Computed values

| formula | symmetry | system | theory | remark | result | lab value |
|---|---|---|---|---|---|---|
| tetragonal hafnium dioxide | - | - | HSE06 hybrid DFT | - | calculated minimum direct band gap 6.451 eV | HfO2 (phase not stated): smallest direct gap 5.9 eV |
| Sc3Pd4Zn2 intermetallic | #12 | - | HSE06 hybrid DFT | - | enthalpy of formation -0.90 eV atom⁻¹ | - |
| FeIr4In3 intermetallic | #123 | - | GGA-PBEsol | - | electronic DOS in a window of about ±0.2 eV centered on the Fermi energy 0.476 states/eV per atom; degree of spin polarisation around E_F -18.88 %; largest on-site spin moment 3.147 Bohr magnetons; orbital moment m_orb of the most strongly magnetic element 0.122 Bohr magnetons | - |
| Pd6Pt intermetallic | #12 | - | MACE-MPA-0 (machine-learned potential) | - | volume 15.5 Å^3/atom | - |
| americium oxybromide | - | 2D slab, biaxial in-plane strain ε = +0.75% | TM | doubtful | WF 5.19 eV | - |
| Ba2LuBiO6 | C2/m | - | BEEF-vdW | - | compression modulus 111 GPa | - |
| HfV3 | P4/nmm | - | SevenNet-l3i5 (machine-learned potential) | - | C44 22.68 GPa; Poisson's ratio (Voigt–Reuss–Hill average) 0.417; speed of sound (longitudinal, polycrystalline) 4.534 km s⁻¹; polycrystalline shear wave velocity 1.714 km s⁻¹; Debye temperature from elastic wave velocities 231.2 K | - |
| Ge3Sn4 | #161 | - | TM | doubtful: it includes the strain energy of another functional's geometry | ΔE relative to P-3m1 19.70 meV per atom | - |
| La2ScAlO6 (lanthanum scandium aluminum oxide) | #12 | - | evGW@r2SCAN | - | calculated minimum direct band gap 6.605 eV | - |
| fluorite-type platinum dialuminide | - | - | LAK | - | electronic DOS in a window of about ±0.2 eV centered on the Fermi energy 0.377 states/eV per atom; average Fermi velocity 10.43 10⁵ m/s | - |
| Sn2Te3 (tin telluride) | #166 | +3.6% isotropic strain within the (0001) plane | HSE06 hybrid DFT | - | calculated electronic band gap 0.00 eV | - |
| titanium(II) sulfide | #187 | +1.6% isotropic strain within the (11-20) plane | PET-OMAD-S (machine-learned potential) | - | volume 14.6 Å^3/atom | unstrained TiS (R-3m): volume 14.86 Å³/atom (diffraction) |
| LaCoSi2 | Cmcm | - | HISS | - | magnetic moment 0.39 μ_B/atom | - |
| tribromofluoromethane | #62 | 3 GPa | r2SCAN+D3(BJ) | - | maximum first-shell bond length around fluorine 1.340 Å; dilatation ΔV/V -16.45 % | - |
| In4GaAlAs6 (indium gallium aluminum arsenide) | #8 | - | PET-MAD-S 1.6+D3(BJ) (machine-learned potential) | - | shear modulus (VRH average) 29.97 GPa; Young's modulus (Voigt–Reuss–Hill average) 77.28 GPa; Poisson's ratio (Voigt–Reuss–Hill average) 0.289; empirical Vickers hardness estimate 4.526 GPa; speed of sound (longitudinal, polycrystalline) 4.351 km s⁻¹; polycrystalline shear wave velocity 2.369 km s⁻¹ | - |
| CsTiSe2 (cesium titanium selenide) | #15 | - | PET-OMat-S (machine-learned potential) | - | compression modulus 11 GPa | - |
| Bi2InO4F | #12 | +1.6% isotropic strain within the (001) plane | r2SCAN meta-GGA | - | volume 14.4 Å^3/atom | - |
| Ag2IrBr6 (silver iridium bromide) | #148 | - | r2SCAN+D3(BJ) | - | compression modulus 23 GPa | - |
| C18H22Al2O4Se2 | #2 | 1 GPa | HSE06+D3 | - | maximum first-shell bond length around selenium 1.907 Å; dilatation ΔV/V -8.265 % | - |
| dicobalt boride | #140 | +2.4% (001) biaxial strain, out-of-plane dimension fixed | GGA-PBEsol | - | strain energy per atom 20.10 meV per atom; mean in-plane stress (negative in compression) 14.72 GPa | - |
| bismuth triselenide | #11 | - | r2SCAN+D4 | - | median energy of optical excitations 3.052 eV | - |
| ordered AlP0.5As0.5 | #31 | +1.2% strain applied along the [010] axis | PBEsol+D3(BJ) | - | m_e* 0.31 m_e | - |
| C6H10Cl4N4Pt | #2 | - | MS0 | - | m_e* 2.56 m_e | - |
| Al2TaC2 | Imm2 | - | HSE12s | doubtful: it includes the strain energy of another functional's geometry | relative energy vs. C2/c ordering 17.66 meV per atom | - |
| FeNi2Ga intermetallic | #123 | 2.5 GPa | r2SCAN meta-GGA | doubtful | volume 11.5 Å^3/atom | - |
| YSc2In2N5 (yttrium scandium indium nitride) | #139 | - | GGA-PBEsol | - | compression modulus 183 GPa | - |
| Al5NPAs3 | #44 | - | MACE-MPA-0 (machine-learned potential) | - | compression modulus 92 GPa | - |
| C2H6Zn | #14 | 2 GPa | DD-RSH-CAM | - | calculated minimum direct band gap 6.952 eV | - |
| Sr2Bi2O2Se3 | #12 | -1.5% isotropic strain within the (001) plane | MACE-MPA-0 (machine-learned potential) | - | strain energy per atom 3.333 meV per atom; mean in-plane stress (negative in compression) -1.425 GPa | - |
| GaAl4P2As3 | #119 | - | GGA-PBEsol | - | polycrystalline shear wave velocity 3.482 km s⁻¹; Debye temperature from elastic wave velocities 412.5 K | - |
| Cu7Sn3 | C2/m | +1.5% uniaxial strain along [001] | r2SCAN meta-GGA | - | length of lattice vector a 14.19 Å; lattice parameter b 3.887 Å; c-axis lattice parameter 5.527 Å; mass density 8.947 g/cm³; mean nearest-neighbour distance 2.656 Å; minimum first-shell distance around Sn 2.654 Å | - |
| RbSrSb | P63/mmc | - | DFT-LDA | - | volume 34.1 Å^3/atom | - |